DFT results

Formula, Space group, Case, Functional, RI at 589 nm (incl. excitons), expt.
B3 aluminum phosphide, -, +0.5% isotropic strain within the (110) plane, HSE06+BSE, 3.118, "unstrained AlP (zincblende, F-43m): refractive index = 3 (298 K)"
SbAlO2S, P4mm, -, HSE06+BSE, 3.085, -
carbon, Fd-3m, -2.4% isotropic strain within the (110) plane, HSE06+BSE, 2.492, "unstrained C (diamond, Fd-3m): refractive index = 2.41 (red light)"
Rb2CaThO4, P2/m, -, HSE06+BSE, 1.964, -
10H-silicon carbide, P3m1, -, HSE06+BSE, 2.639, "SiC (moissanite, P63mc): refractive index = 2.69 (single crystal)"
spinel cadmium aluminate, -, -, G0W0+BSE, 1.877, -
wurtzite gallium nitride, P63mc, uniaxial [1-100] strain of -2.4%, HSE06+BSE, 2.447, "unstrained GaN (wurtzite, P63mc): refractive index = 2.3 (infrared)"
B2NAs, I-42d, with the lattice vectors of B2NP, HSE06+BSE, 2.903, -
calcium metatantalate, P4/mmm, -, HSE06+BSE, 2.295, -
ZrSnO4, P21/c, -, HSE06+BSE, 2.103, -
Ca2ScTaO6, P4/mmm, -, HSE06+BSE, 2.226, -
Ba3SiSe2S2O, Cm, -, HSE06+BSE, 2.478, -
AlB3N4, P-43m, uniaxial [111] strain of +1.5%, HSE06+BSE, 2.151, -
AlN, Fm-3m, -0.5% biaxial strain in the (001) plane, HSE06+BSE, 2.381, "unstrained AlN (wurtzite, P63mc): refractive index = 2.15 (300 K, infrared)"
Ag3GaP2O8, C2/m, with the lattice vectors of Na3GaP2O8, HSE06+BSE, 1.947, -
RbLiBr2, Immm, pressure: 3 GPa, HSE06+BSE, 1.867, -
PbAsO2I, Cmcm, -, G0W0+BSE, 2.653, -
BeZn3S2Se2, Pm, -, HSE06+BSE, 2.644, -
LaCuS2, P3m1, pressure: 2 GPa, HSE06+BSE, 3.257, -
KYO2, P63/mmc, -, HSE06+BSE, 1.986, -
zinc-blende beryllium selenide, F-43m, [001]–[110] shear strain: +1.12%, HSE06+BSE, 2.637, -
ilmenite zinc metastannate, -, uniaxial [0001] strain of +3.6%, HSE06+BSE, 2.081, -
NaZnSeH, R-3m, -, HSE06+BSE, 2.514, -
Mg3ZnO4, Pmmm, pressure: 12 GPa, HSE06+BSE, 1.878, -
GaAl2N3, Imm2, +2% isotropic strain within the (001) plane, HSE06+BSE, 2.297, "GaAl2N3 (alloy, P63mc): refractive index = 2.211 (film, along c, prism coupling at 632.8 nm)"
LiCuAl2S4, I-4, -, G0W0+BSE, 2.416, -
SnSiO4, Cmmm, pressure: 10 GPa, G0W0+BSE, 1.847, -
Al2SnO5, Cmcm, with the lattice vectors of Al2TiO5, HSE06+BSE, 1.861, -
boron nitride, P63/mmc, starting from the NiAs-type structure, G0W0+BSE, 2.959, "BN (cubic, F-43m): refractive index = 2.12"
Mg2OS, Pmmn, pressure: 6 GPa, HSE06+BSE, 2.274, -
Ge3SiO8, P2/m, -, HSE06+BSE, 1.955, -
CdSO4, Cmcm, -, HSE06+BSE, 1.761, -